Calculated properties

Calculations on monoclinic intermetallic RhCu2Al6 (C2/m) with DFT-r2SCAN yield a volume per atom of 16.2 Å^3/atom.
With DFT-PBEsol, we obtain for monoclinic copper cobalt chromium oxide (CuCo2CrO4) (C2/m) (-0.5% equibiaxial strain in (001)) a volume per atom of 9.9 Å^3/atom.
Calculations on rhombohedral magnesium tin arsenide (MgSnAs2) (R3m) (+0.75% [11-20] uniaxial strain) with DFT-PBE yield a volume per atom of 29.3 Å^3/atom.
In experiments on unstrained ZnTe (F-43m), the volume is 28.22 Å³/atom (diffraction). Calculations on hexagonal zinc telluride (ZnTe) (P6_3mc) (-0.75% [11-20] uniaxial strain) with Stillinger-Weber (force field) yield a volume per atom of 28.3 Å^3/atom.
With DFT (LDA), we obtain for tetragonal barium zirconium hafnium oxide (Ba3ZrHf2O9) (P4/mmm) (-3% [001] uniaxial strain) a volume per atom of 13.8 Å^3/atom.
With DFT-PBE, we obtain for monoclinic InAuH2O4 (Pm) a volume per atom of 10.5 Å^3/atom.
Calculations on trigonal Ti3Mo3C2N4 (P3m1) with PET-MAD-S 1.6 (machine-learned potential) yield a volume per atom of 10.1 Å^3/atom.
Calculations on tetragonal intermetallic Pd2InSn (P4/mmm) with DFT-PBEsol yield a volume per atom of 17.5 Å^3/atom.
Measurements on unstrained MgAuSn (F-43m) find a volume of 21.95 Å³/atom (diffraction). With DFT-PBEsol, we obtain for half-Heusler MgAuSn (+1.2% [110] uniaxial strain) a volume per atom of 22.1 Å^3/atom.
Calculations on NaBiS2 (R-3m) (+1.5% biaxial strain in the (0001) plane) with DFT-PBE yield a volume per atom of 24.9 Å^3/atom.
With r2SCAN+D3(BJ), we obtain for monoclinic BiSb3SeTe5 (Cm) a volume per atom of 32.3 Å^3/atom.
Calculations on orthorhombic Al3InP2As2 (Fmm2) with DFT-PBE yield a volume per atom of 23.4 Å^3/atom.
With PET-OMat-S (machine-learned potential), we obtain for rhombohedral Pb4S3Se (R-3m) (-3% equibiaxial strain in (0001)) a volume per atom of 27.0 Å^3/atom.
Measurements on unstrained SrSi2 (I41/amd) find a volume of 22.63 Å³/atom (diffraction). With DFT-PBE, we obtain for beta-SrSi2 (I41/amd) (-2.4% uniaxial strain along [001]) a volume per atom of 22.6 Å^3/atom.
With DFT-r2SCAN, we obtain for monoclinic HfNbCN (P2/m) a volume per atom of 11.5 Å^3/atom.
With DFT-r2SCAN, we obtain for orthorhombic tin titanium tantalum oxide (Sn2TiTaO6) (Pmm2) a volume per atom of 13.1 Å^3/atom.
As measured, PbBi6Te10 (R-3m) has a volume of 33.75 Å³/atom (diffraction). Calculations on PbBi6Te10 (R-3m) with GFN1-xTB (tight binding) yield a volume per atom of 30.4 Å^3/atom.
With MACE-MPA-0+D3(BJ) (machine-learned potential), we obtain for monoclinic Cd3S2Se (C2) (remark: doubtful) a volume per atom of 20.9 Å^3/atom.
With DFT-PBE, we obtain for tetragonal barium strontium titanium oxide (Ba2SrTi3O9) (P4mm) (+0.5% equibiaxial strain in (100)) a volume per atom of 13.2 Å^3/atom.
With DFT-PBE, we obtain for hexagonal MnCoGe (P63/mmc) (+2.4% biaxial strain in the (0001) plane) a volume per atom of 12.8 Å^3/atom.
With DFT-r2SCAN, we obtain for CuPt-ordered InGaAs2 (R3m) a volume per atom of 25.6 Å^3/atom.
With CHGNet 0.3.0+D3(BJ) (machine-learned potential), we obtain for trigonal TiSn2S2Se4 (P3m1) a volume per atom of 22.3 Å^3/atom.
With PET-MAD-S 1.6 (machine-learned potential), we obtain for SnPb2S3 (Immm) (+1.5% biaxial strain in the (001) plane) a volume per atom of 26.6 Å^3/atom.
Experimentally, NiF2 (P42/mnm) has a volume of 11.12 Å³/atom (diffraction). Calculations on rutile NiF2 with MACE-MPA-0 (machine-learned potential) yield a volume per atom of 11.3 Å^3/atom.
Calculations on rhombohedral InB2N3 (R32) with rVV10 yield a volume per atom of 14.2 Å^3/atom.
In the lab, unstrained HfO2 (P21/c) shows a volume of 11.53 Å³/atom (diffraction). With DFT-PBE, we obtain for cotunnite HfO2 (Pnma) (+2% equibiaxial strain in (010)) a volume per atom of 10.3 Å^3/atom.
Calculations on orthorhombic silver cobalt oxide (Ag5CoO4) (Pmn2_1) with PBE+U yield a volume per atom of 15.6 Å^3/atom.
As measured, Si3N4 (P63/m) at ambient pressure has a volume of 10.39 Å³/atom (200 K, diffraction). Calculations on γ-Si3N4 (under 8 GPa pressure) with PBE+D4 yield a volume per atom of 8.1 Å^3/atom.
Experimentally, YAlO3 (P63/mmc) has a volume of 12.34 Å³/atom (diffraction). With SevenNet-l3i5 (machine-learned potential), we obtain for hexagonal YAlO3 (P6_3/mmc) a volume per atom of 12.1 Å^3/atom.
Calculations on monoclinic Sn8S3Se3Te2 (Pm) with DFT (LDA) yield a volume per atom of 26.2 Å^3/atom.
When SiC (P3m1) is measured, the volume is 10.35 Å³/atom (diffraction). With PET-OMat-S (machine-learned potential), we obtain for 14H-SiC a volume per atom of 10.5 Å^3/atom.
Calculations on orthorhombic intermetallic Fe2CoCu (Cmmm) with EAM (force field) yield a volume per atom of 11.7 Å^3/atom.